We ran DFT (PBEsol) on PbGe3Te4 (R3m) (at 1 GPa) and found that its optical absorption threshold at 10 per micron is 0.910 eV, its reflectivity R(λ = 589 nm) is 70.05 %, its refractive index n (λ = 589 nm) is 4.347, its extinction coefficient k at 589 nm is 5.428, its refractive index n (λ = 193 nm) is 1.141 and its extinction coefficient k at 193 nm is 1.903.
When Sr$_3$Mg$_2$Ag$_2$Sb$_4$ (P$\bar{3}$m1) (same cell size and shape as Sr$_3$Mg$_2$Ag$_2$As$_4$) is calculated with r2SCAN meta-GGA, the Hill-averaged shear modulus G$_H$ is 41.39 GPa, the isotropic Young's modulus in the Voigt–Reuss–Hill (VRH) scheme is 107.3 GPa, the elastic stiffness c11 is 167.7 GPa, the elastic stiffness c12 is 87.14 GPa, the elastic stiffness c13 is 54.19 GPa and the elastic stiffness c33 is 102.1 GPa.
When Sc$_4$Ag$_2$AuAl (R$\bar{3}$m) is calculated with HSE06 hybrid DFT, the lowest zone-centre optic mode frequency (negative when imaginary) is 44.94 cm^-1.
We ran PBEsol+DMFT on SrNbF$_6$ (Fm$\bar{3}$m) and found that its max. long-lived d moment (PM state) is 0.917 μ_B and its max. d-shell μ$_{inst}$ is 1.316 μ_B.
When Mg$_5$ZnS$_4$TeSe (Pm) is calculated with r2SCAN meta-GGA, the cell volume per atom is 24 Å^3/atom.
We ran WC on HfNbIr$_6$ (Fm$\bar{3}$m) and found that its N(E) within ~0.2 eV of E$_F$ is 0.539 states/eV per atom.
When ScGa$_2$YN$_4$ (Pmm2) is calculated with r2SCAN meta-GGA, the electron band mass is 0.26 m_0.
When Ba$_2$CaTe$_3$ (P$\bar{3}$m1) is calculated with r2SCAN meta-GGA, the elastic stiffness c13 is 24.17 GPa, the elastic stiffness c33 is 53.72 GPa, the elastic stiffness c44 is 26.62 GPa, the Hill-averaged Poisson ratio is 0.255, the polycrystalline longitudinal elastic wave velocity v$_l$ is 3.513 km/s and the polycrystalline transverse sound velocity is 2.015 km/s.
When CaZn$_3$O$_4$ (Cm) is calculated with r2SCAN meta-GGA, the ρ is 4.737 g/cm3, the average nearest-neighbor distance is 1.999 Å, the a is 12.14 Å, the b lattice parameter is 3.383 Å, the length of lattice vector c is 5.794 Å and the β (conventional cell) is 117.8 degrees.
Experimentally, CO2 (solid, Pa-3) has a refractive index of 1.41 (at 589 nm). When CO$_2$ (P4$_2$/mnm) is calculated with G0W0+BSE, the electron–hole binding energy of the lowest direct excitonic state is 4.904 eV and the n(589 nm) with excitonic effects is 1.479.
When ReWZr$_2$S$_8$ (P3m1) is calculated with r²SCAN-L (remark: doubtful: it includes the strain energy of another functional's geometry), the enthalpy of formation is -1.0 eV/atom.
We ran MS1 on RuAgP (F$\bar{4}$3m) and found that its N(E) within ~0.2 eV of E$_F$ is 0.513 states/eV per atom and its average Fermi velocity is 5.843 10⁵ m/s.
When NiAl$_2$ (Fm$\bar{3}$m) is calculated with DFT (PBEsol), the cell volume per atom is 15 Å^3/atom.
Measurements on unstrained HgI (I4/mmm) find a volume of 35.39 Å³/atom (diffraction). We ran HSE06+D3 on HgI (I4/mmm) (-1% equibiaxial strain in (001)) and found that its cell volume per atom is 37 Å^3/atom.
We ran SevenNet-0 (machine-learned potential) on ScMnNi$_4$ (F$\bar{4}$3m) and found that its K$_0$ is 158 GPa.
We ran HSE06+D3(BJ) on C5H8NO3PS (P21/c) (remark: doubtful) and found that its electron band mass is 7.92 m_0.